First-principles data

MoPt3Al2 [P4/mmm] by PET-OMat-S (machine-learned potential) -> mean atomic volume 14.9 Å^3/atom
Zr6ScGa2P3 [C2/m] by MACE-MPA-0 (machine-learned potential) -> mean atomic volume 20.0 Å^3/atom
LiBa4AuC2O10 [I-42m] by DFT (PBEsol) -> mean atomic volume 14.2 Å^3/atom
LuScS2Cl2 [Pmm2] by r2SCAN+D3(BJ) -> mean atomic volume 24.1 Å^3/atom
ZrNi2Si2 [I4/mmm] by PET-OMAD-S (machine-learned potential) -> mean atomic volume 13.4 Å^3/atom; vs experiment: volume = 13.61 Å³/atom (diffraction)
Zn3HgS3Se [Pm] by DFT (PBEsol) -> mean atomic volume 21.4 Å^3/atom
ZrSn7O16 [P1] by DFT (PBEsol) (remark: doubtful: the cell isn't fully relaxed) -> mean atomic volume 11.0 Å^3/atom
Ga2SiS [I-42d] by TM -> mean atomic volume 21.3 Å^3/atom
La2Co2AlSi [P4mm] by PET-OMat-S (machine-learned potential) -> mean atomic volume 20.9 Å^3/atom
Cd5Se4Te [R3m] by DFT-LDA -> mean atomic volume 28.7 Å^3/atom
ZnHgS2 [Pmn21], -0.75% biaxial strain in the (001) plane by Stillinger-Weber (force field) -> mean atomic volume 24.5 Å^3/atom
Mg3Zn2O5 [I4/mmm], at 6 GPa by rigid-ion Morse (force field) -> mean atomic volume 9.0 Å^3/atom
β-Ga2Se3, +1.6% biaxial strain in the (001) plane by PET-OMAD-S+D3(BJ) (machine-learned potential) -> mean atomic volume 23.6 Å^3/atom; vs experiment: unstrained Ga2Se3 (Cc): volume = 24.56 Å³/atom (diffraction)
rock-salt BeO by HSE06 hybrid DFT -> mean atomic volume 5.9 Å^3/atom; vs experiment: BeO (P63mc): volume = 6.90 Å³/atom (diffraction)
LaNiZnGa [R3m] by HSE12+SOC -> mean atomic volume 19.9 Å^3/atom
TaTiSn2C4 [P3m1] by optPBE-vdW -> mean atomic volume 15.3 Å^3/atom
NaAlPb2O6 [R3] by r2SCAN meta-GGA -> mean atomic volume 12.2 Å^3/atom
SrCuO6I [P312], +0.75% uniaxial strain along [1-100] by r2SCAN+D4 -> mean atomic volume 13.5 Å^3/atom
Mo7Al [Cmmm] by PET-OMat-S (machine-learned potential) -> mean atomic volume 15.6 Å^3/atom
chalcopyrite ZnGeP2 [I-42d] by HSE06 hybrid DFT -> mean atomic volume 20.1 Å^3/atom; vs experiment: volume = 20.05 Å³/atom (diffraction)
YScIn2N4 [Pmm2], -2% uniaxial strain along [001] by DFT (PBEsol) -> mean atomic volume 12.5 Å^3/atom
SnGe4Si [Cm] by DFT (PBEsol) -> mean atomic volume 24.1 Å^3/atom
hexagonal ZnTe [P63mc], +1.5% uniaxial strain along [11-20] by Stillinger-Weber (force field) -> mean atomic volume 28.5 Å^3/atom; vs experiment: unstrained ZnTe (P63mc): volume = 27.59 Å³/atom (diffraction)
Al4P3As [R3m], at 8 GPa by vdW-DF-cx -> mean atomic volume 19.5 Å^3/atom
Cs2AgCl [R3m] by HSE06 hybrid DFT -> mean atomic volume 50.2 Å^3/atom
YAgAu2 [P4/mmm] by optB86b-vdW -> mean atomic volume 20.1 Å^3/atom
MgSnS2 [P3m1] by SCAN -> mean atomic volume 24.7 Å^3/atom
Ta4W4TiRu [P-1] by MS-PBEl -> mean atomic volume 16.3 Å^3/atom
SrCaO2 [I41/amd] by optB88-vdW -> mean atomic volume 15.7 Å^3/atom
PbSn [P-6m2] by r2SCAN meta-GGA -> mean atomic volume 38.6 Å^3/atom
Ag3Sb11 [Cm] by PET-OMat-S (machine-learned potential) -> mean atomic volume 34.4 Å^3/atom
GaAl3P3Sb [Cm], at 2 GPa by HSE06 hybrid DFT -> mean atomic volume 21.9 Å^3/atom